First-principles data

compound, symmetry, system, theory, remark, result
CaGdLuO4, Imma, -, an estimate of Ce³⁺'s light (PBEsol ΔSCF and a learned potential's force constants), -, predicted Stokes shift ΔS of the Ce³⁺ activator 0.31 eV; estimated FWHM of each of the two Ce³⁺ emission bands at 300 K 233 meV
CoPt2Cu, R-3m, "neutral Co vacancy, Co-rich", r2SCAN meta-GGA, -, ΔEf 0.72 eV
monoclinic Si24O47, No. 3, -, r2SCAN+rVV10, -, modulus of elasticity in shear 25 GPa; elastic modulus 58 GPa
cubic Nb6PdAu, No. 200, -, r2SCAN meta-GGA, -, volume 17.5 A^3/atom
(111) tetragonal MgGa2SnN4 surface, No. 114, -, r2SCAN meta-GGA, may be polar, specific surface energy 2.35 J/m²
triclinic PbIn15O24, No. 1, -, HSE06 hybrid DFT, -, formation energy per atom -1.57 eV per atom
trigonal Hf3AsN3, No. 162, -, r2SCAN meta-GGA, -, modulus of elasticity in shear 59 GPa; elastic modulus 155 GPa
(11-20) hexagonal BaRu2Al9 surface, No. 191, -, r2SCAN meta-GGA, -, WF 3.92 eV